vdW-DF-cx run on KNaCr2Se4 (space group No. 12), moments aligned ferromagnetically finished: theoretical E_gap = 0.84 eV
r2SCAN+D3(BJ) run on ScOBiS2 (space group No. 129) (remark: doubtful: the cell is unstable against strain in DFT) finished: c11 = 158.4 GPa, c12 = 61.14 GPa, c13 = 43.04 GPa, c33 = 91.75 GPa, c44 = -23.92 GPa
DFT (PBE) run on PbCoSO (space group No. 63) finished: net magnetic moment μ = 0.75 μ_B/atom
MACE-MPA-0 (machine-learned potential) run on FeCo (space group No. 166) finished: V/N = 11.6 A^3/atom; vs experimental value: FeCo (Pm-3m): volume 11.66 Å³/atom (diffraction)
HSE06 hybrid DFT run on B4N3P (space group No. 25) finished: theoretical E_gap = 2.10 eV
optB86b-vdW run on VFeIrGe (space group No. 216), fixed VFeCoGe cell finished: theoretical E_gap = 0.00 eV
DFT (PBE) run on Zn6SSe4Te (space group No. 156) finished: density = 5.014 g cm⁻³, average nearest-neighbor distance ⟨dNN⟩ = 2.470 Å, lattice parameter along the a axis = 4.069 Å, lattice parameter c = 20.04 Å, mean Zn-site bond distance (CN = 4) = 2.498 Å
DFT (PBEsol) run on CuInAsCl (space group No. 24), (100) plane strained biaxially by +2% finished: maximum distance from Cu to its first-shell neighbors = 2.430 Å, ε⊥ (normal to the (100) plane) = -2.570 %
DFT (PBE) run on Ca2AuN (space group Fm-3m), at 2.5 GPa finished: V/N = 19.0 A^3/atom; vs experimental value: Ca2AuN (Cmcm) at ambient pressure: volume 19.89 Å³/atom (diffraction)
DFT (PBEsol) run on PbAlGeH (space group No. 156), [0001] axis strained uniaxially by -1.5% finished: V/N = 18.2 A^3/atom
PBE+D3(BJ) run on Ga4SeS3 (space group No. 156), (0001) plane strained biaxially by -0.8% finished: lattice parameter along the a axis = 3.605 Å, lattice parameter c = 15.60 Å, density = 4.294 g cm⁻³, average nearest-neighbor distance ⟨dNN⟩ = 2.367 Å, smallest first-neighbour distance of gallium = 2.345 Å, maximum distance from Ga to its first-shell neighbors = 2.448 Å
DFT (PBEsol) run on Ba2TiTaO6 (space group No. 123) finished: heat of formation = -3.15 eV/atom
DFT (PBEsol) run on MoNbCo6 (space group No. 187) finished: heat of formation = -0.17 eV/atom
DFT-LDA run on Pb2Se2VO8Cl (space group P21), at 2 GPa finished: V/N = 14.3 A^3/atom; vs experimental value: Pb2Se2VO8Cl (P21) at ambient pressure: volume 15.75 Å³/atom (293 K, diffraction)
DFT-LDA run on Cs2Ge2Cl3Br3 (space group No. 8), strained +1.5% in shear between [001] and [010] (remark: doubtful: the gap is so narrow that the bands may be inverted) finished: conduction-band effective mass = 0.09 m₀
DFT (PBEsol) run on ScVSiGe (space group No. 26), under biaxial strain of -2.4% in the (100) plane, other dimensions fixed finished: average nearest-neighbor distance ⟨dNN⟩ = 2.483 Å, smallest first-neighbour distance of scandium = 2.530 Å, maximum distance from Sc to its first-shell neighbors = 2.782 Å